[DFT (PBEsol)] VSi2 (Fm-3m): DOS within ~0.2 eV of EF = 1.162 states/eV per atom, ⟨vF⟩ = 3.262 10⁵ m/s, spin polarization near EF = 14.22 %, maximum local spin moment = 1.144 Bohr magnetons, energy relative to the P6422 phase = 781.8 meV atom⁻¹
[TASK] Sn2WMoS8 (P3m1) (remark: doubtful: so small a gap may close between the k-points): median optical transition energy = 4.849 eV
[DFT (r2SCAN)] La2CuP2O (C2/m), -1.5% biaxial strain parallel to (001): d_max from P to its first coordination shell = 2.295 angstrom, strain along the (001) plane normal = 1.196 %
[SevenNet-0 (machine-learned potential)] Ru5NiCu4 (P3m1): C44 = 33.23 GPa, VRH Poisson's ratio = 0.428, longitudinal wave velocity of the polycrystalline aggregate = 4.561 km s⁻¹, S-wave velocity of the polycrystalline material = 1.618 km s⁻¹, θD^el = 232.6 K
[DFT (PBEsol)] HfCo4Ge3 (I4/mmm): DOS within ~0.2 eV of EF = 0.530 states/eV per atom, spin polarization near EF = 7.03 %, shear modulus (VRH average) = 57.17 GPa, modulus of elasticity (Hill average) = 156.1 GPa, C11 = 274.5 GPa, C12 = 150.4 GPa
[DFT (PBEsol)] Zr3Ga3Al2 (Pmmm), +0.75% biaxial strain parallel to (100): mean atomic volume = 17.9 Å3/atom
[PET-MAD-S 1.6 (machine-learned potential)] Zr3AlP (Cmcm): incompressibility = 115 GPa
[PET-OMat-S (machine-learned potential)] ScY2AlGaN5 (Cm) (remark: without LO-TO splitting): ω_max(Γ) = 662 cm-1
[DFT (LDA)] CmS2 (Fm-3m): magnetic moment = 2.00 μB per atom
[DFT (r2SCAN)] Pd4Ag2MgZn (P4/mmm): DOS within ~0.2 eV of EF = 0.251 states/eV per atom, shear modulus (VRH average) = 39.86 GPa, modulus of elasticity (Hill average) = 108.8 GPa, C11 = 189.4 GPa, C12 = 84.42 GPa, C13 = 126.8 GPa
[DFT (PBEsol)] ZnVO3 (R-3): magnetic moment = 0.20 μB per atom
[DFT (PBEsol)] VZnCd2Sn3 (C2/m) (remark: not the ground state): softest optical mode frequency at q = 0 (negative if unstable) = -65.44 cm-1
[PBEsol+DMFT] V3Al (P63/mmc): calculated band gap = 0.00 eV; vs experiment: V3Al (A15, Pm-3n): band gap = 0 eV (a metal, no gap)
[DFT (PBEsol)] Ag2TlFeS4 (I-4): ΔEf = -0.16 eV atom⁻¹
[hybrid DFT (HSE06)] TaRu4NiAl2 (R-3m): calculated band gap = 0.00 eV
[DFT (LDA)] Sr2Lu2O5 (P4/mmm) (remark: doubtful): orientationally averaged effective hole mass (harmonic average) = 1.496 m_0
[DFT (LDA)] TiIrGa (P63/mmc): softest optical mode frequency at q = 0 (negative if unstable) = 45.97 cm-1
[HSE06+D3] ethenetetracarbonitrile (P21/c), under 4 GPa: a = 6.517 angstrom, b lattice parameter = 5.720 angstrom, c-axis lattice parameter = 8.950 angstrom, density = 1.678 g/cm3, mean NN distance = 1.190 angstrom, minimum first-shell distance around N = 1.150 angstrom; vs experiment: C6N4 (P21/c): b = 6.21 Å (295 K, X-ray diffraction, on the paper's own axes)
[DFT (PBEsol)] Ba2IrPtSe6 (Fm-3m) (remark: doubtful): DOS within ~0.2 eV of EF = 1.083 states/eV per atom
[DFT (r2SCAN)] Cd3Zn5Se4Te4 (R3m), uniaxial strain ∥ [0001]: -0.75%: mean atomic volume = 27.8 Å3/atom
[SevenNet-l3i5 (machine-learned potential)] CaBiSe2F (P4/nmm): mean atomic volume = 24.4 Å3/atom
[DFT (LDA)] AgAl (Cmmm) (remark: doubtful: it includes the strain energy of another functional's geometry): ΔEf = 0.07 eV atom⁻¹
[DFT (PBEsol)] NiCo2HfO6 (R3): a = 4.978 angstrom, c-axis lattice parameter = 13.30 angstrom, density = 7.873 g/cm3, mean NN distance = 1.923 angstrom, minimum first-shell distance around Co = 1.899 angstrom, d_max from Co to its first coordination shell = 1.984 angstrom
[PBEsol+DMFT] CrAs2 (P63/mmc): largest screened d-shell local moment in the paramagnetic phase = 0.272 Bohr magnetons, maximum short-time (τ = 0) d-shell moment = 2.053 Bohr magnetons, quasiparticle mass enhancement factor m*/mb = 1.462